formula; space group; observed; functional; remark; E_f [eV atom⁻¹]
titanium disulphide (TiS₂); P6₃mc, hexagonal; TiS2 (α, P-3m1): formation enthalpy -97.3 kcal/mol (298 K); DFT (LDA); doubtful: it includes the strain energy of another functional's geometry; -1.46
PtNi₂CuAl₂; P4mm, tetragonal; -; WC; doubtful: it includes the strain energy of another functional's geometry; -0.44
PbSi₇C₈; P3m1, trigonal; -; SevenNet-0 (machine-learned potential); -; 0.05
monoclinic KO3Cl; P21/m; formation enthalpy -397.7 kJ/mol (298.15 K, National Bureau of Standards evaluation of thermochemical measurements); PBEsol+D3(BJ); doubtful: it includes the strain energy of another functional's geometry; -0.89